Simulation summary

Crystal & Space group & Theory & Remark & Result & expt. \\
\hline
FeNiAs & P-62m, #189 & r2SCAN & - & rms Fermi velocity 2.52 10⁵ m/s & - \\
KSbO$_{2}$ & Ama2, #40 & r2SCAN+rVV10 & - & mass per unit volume 3.82 g/cm3; decomposition energy ΔE$_{d}$ (compound minus competing phases) 136 meV/atom; cohesive energy per atom 3.91 eV per atom & - \\
ScCoBN & P4/nmm, #129 & r2SCAN & - & E$_{f}$ -1.2 eV per atom & - \\
Rb2GeCl6 & P63mc & r2SCAN & - & mass per unit volume 3.06 g/cm3; cohesive energy per atom 3.07 eV per atom & - \\
PbSb$_{2}$O$_{4}$ & C2/m, #12 & r2SCAN+rVV10 & - & net magnetic moment μ 0.0 μ_B/atom & - \\
K$_{3}$Be$_{2}$F$_{7}$ & C2, #5 & HSE06 & - & theoretical minimum direct band gap 9.39 eV & - \\
TlInI2 & R-3m & HSE06+D3 & - & theoretical band gap 1.9 eV & - \\
LuInS$_{2}$ & R-3m, #166 & r2SCAN, averaged at 300 K & - & average hole effective mass 0.33 m₀ & - \\
Tl3SbS4 & I-43m & r2SCAN+rVV10 & without LO-TO splitting & highest Γ-point phonon frequency 348 cm^-1 & - \\
RaSr2Ca & P4/mmm & PBEsol & - & mass per unit volume 3.49 g/cm3; electronic DOS g(E$_{F}$) 0.95 per eV per atom & - \\
thenardite (Na$_{2}$SO$_{4}$) & - & r2SCAN & - & atomic volume 12 Å³ per atom & volume 12.67 Å³/atom (diffraction) \\
Sc$_{4}$N$_{2}$S$_{3}$ & C2/m, #12 & r2SCAN+rVV10 & - & mass per unit volume 3.25 g/cm3; decomposition energy ΔE$_{d}$ (compound minus competing phases) 51 meV/atom; cohesive energy per atom 6.15 eV per atom & - \\